{"compound": "orthorhombic SiC", "space_group": "Imm2", "system": "external pressure of 2 GPa", "method": "HSE06", "calculated smallest direct gap [eV]": 2.476, "experiment": "SiC (3C, F-43m) at ambient pressure: smallest direct gap = 6.0 eV (298 K)"}
{"compound": "orthorhombic CaZrNb2B8", "space_group": "Immm", "method": "LDA", "density of states within about 0.4 eV of the Fermi level [states/eV per atom]": 0.161}
{"compound": "Ta2NbC2Si", "space_group": "I4mm", "method": "MS0", "density of states within about 0.2 eV of the Fermi level [states/eV per atom]": 0.221}
{"compound": "tetragonal RbKLi2Se2", "space_group": "P4mm", "method": "HSE06+BSE", "refractive index at 589 nm with excitons": 2.329}
{"compound": "BeO", "space_group": "P42/mnm", "method": "r2SCAN", "lattice constant a [Å]": 4.612, "lattice constant c [Å]": 2.686, "density [g/cm³]": 2.908, "mean distance to the nearest neighbour [Å]": 1.614, "shortest distance from O to its first shell of neighbours [Å]": 1.614, "longest distance from O to its first shell of neighbours [Å]": 1.674, "experiment": "a = 4.75, c = 2.47 Å (diffraction), density = 2.69 g/cm³ (rutile, high-temperature form, above about 2050 C)"}
{"compound": "hexagonal Ca2Zn2SiGe", "space_group": "P-6m2", "method": "LDA", "bulk modulus [GPa]": 61}
{"compound": "Co5Ga", "space_group": "Cmmm", "method": "PBEsol", "bulk modulus [GPa]": 213}
{"compound": "LaHf2In3", "space_group": "P4/mmm", "method": "optB88-vdW", "density of states within about 0.2 eV of the Fermi level [states/eV per atom]": 0.764}
{"compound": "monoclinic CaNb2O6", "space_group": "C2/m", "method": "PBEsol", "volume [Å³ per atom]": 14, "experiment": "CaNb2O6 (Pbcn): volume = 12.41 Å³/atom (diffraction)"}
{"compound": "monoclinic NaAsS2", "space_group": "Pm", "method": "AK13", "mean electron mass [electron masses]": 0.37}
{"compound": "rhombohedral Pb6SnTe7", "space_group": "R-3m", "method": "PBEsol", "bulk modulus [GPa]": 45}
{"compound": "monoclinic Cs3La2ScS6", "space_group": "Cm", "method": "HSE06", "bulk modulus [GPa]": 40}
{"compound": "Rb2SrCdAs2", "space_group": "P-4m2", "method": "r²SCANh", "calculated band gap [eV]": 1.3}
{"compound": "Li4TiSnN4", "space_group": "C2/m", "method": "MACE-MPA-0 (machine-learned potential)", "volume [Å³ per atom]": 10}
{"compound": "monoclinic In4BAs2PSb2", "space_group": "Cm", "method": "r²SCAN+rVV10", "energy of mixing from In4BAs3Sb2 and In4BP3Sb2 in the Cm structure [meV/atom]": 4.745}
{"compound": "cubic CaMg", "space_group": "Pm-3m", "system": "keeping the CaZn lattice", "method": "BEEF-vdW", "remark": "without LO-TO splitting", "top optical phonon [cm⁻¹]": 259}
{"compound": "trigonal Hf2Co", "space_group": "P-3m1", "method": "PBEsol", "remark": "doubtful: the cell is unstable against strain in DFT", "elastic constant C11 [GPa]": 85.30, "elastic constant C12 [GPa]": 226.2, "elastic constant C13 [GPa]": 116.9, "elastic constant C33 [GPa]": 145.9, "elastic constant C44 [GPa]": 22.66}
{"compound": "Ca3AuN", "space_group": "Pm-3m", "system": "+2.4% uniaxial strain along [001]", "method": "PET-MAD-S 1.6 (machine-learned potential)", "remark": "without LO-TO splitting", "top optical phonon [cm⁻¹]": 357}
{"compound": "tetragonal CuNi2Sn", "space_group": "P4/mmm", "method": "PBEsol", "volume [Å³ per atom]": 13, "experiment": "CuNi2Sn (Fm-3m): volume = 13.05 Å³/atom (diffraction)"}
{"compound": "rhombohedral HfSeH2", "space_group": "R-3m", "method": "HSE06+D3(BJ)", "energy of formation [eV per atom]": -0.9}
{"compound": "Mg4ZnSe5", "space_group": "I4/m", "method": "r2SCAN", "energy of formation [eV per atom]": -1.3}
{"compound": "cubic Mg3CdTe4", "space_group": "P-43m", "system": "-1% axial strain in the [111] direction", "method": "PET-MAD-S 1.6 (machine-learned potential)", "mean lattice thermal conductivity at 300 K [W/(m K)]": 6.939, "lattice thermal conductivity across the c axis at 300 K [W/(m K)]": 7.013, "lattice thermal conductivity along the c axis at 300 K [W/(m K)]": 6.791, "mean lattice thermal conductivity at 300 K with a single isotope of each element [W/(m K)]": 7.133}
{"compound": "orthorhombic Mg2HfTiAg8", "space_group": "Immm", "method": "HSE03", "calculated band gap [eV]": 0.0}
{"compound": "rhombohedral Hg2Zn3S4Se", "space_group": "R3m", "method": "Stillinger-Weber (force field)", "bulk modulus [GPa]": 80}
{"compound": "orthorhombic Ga2NP", "space_group": "Pmn21", "method": "HSE06", "calculated smallest direct gap [eV]": 0.349}
{"compound": "trigonal Mg2Ga2S2Se3", "space_group": "P-3m1", "method": "HSE06+D3", "remark": "without LO-TO splitting", "top optical phonon [cm⁻¹]": 455}
{"compound": "Ti3NbCN3", "space_group": "R3m", "method": "PET-MAD-S 1.6 (machine-learned potential)", "volume [Å³ per atom]": 10}
{"compound": "rhombohedral MgHg6Se6Te", "space_group": "R3m", "method": "PBEsol", "elastic constant C44 [GPa]": 11.68, "Poisson's ratio (Hill average)": 0.371, "longitudinal speed of sound in a polycrystal [km/s]": 3.017, "transverse speed of sound in a polycrystal [km/s]": 1.367, "elastic Debye temperature [K]": 148.8}
{"compound": "trigonal RbLiGeF6", "space_group": "P312", "method": "evGW@r²SCAN", "calculated smallest direct gap [eV]": 12.65}
{"compound": "rhombohedral LiZnH3", "space_group": "R-3c", "method": "r²SCAN+D3(BJ)", "hole mass (harmonic mean over directions) [m_e]": 2.438, "highest zone-centre vibration of the computed cell [cm⁻¹]": 1716}
{"compound": "hexagonal Sc2MoB6", "space_group": "P6/mmm", "method": "r2SCAN", "energy of formation [eV per atom]": -0.8}
{"compound": "Heusler MnCo2Si", "space_group": "Fm-3m", "method": "r²SCAN-L", "volume [Å³ per atom]": 11, "experiment": "volume = 11.09 Å³/atom (diffraction)"}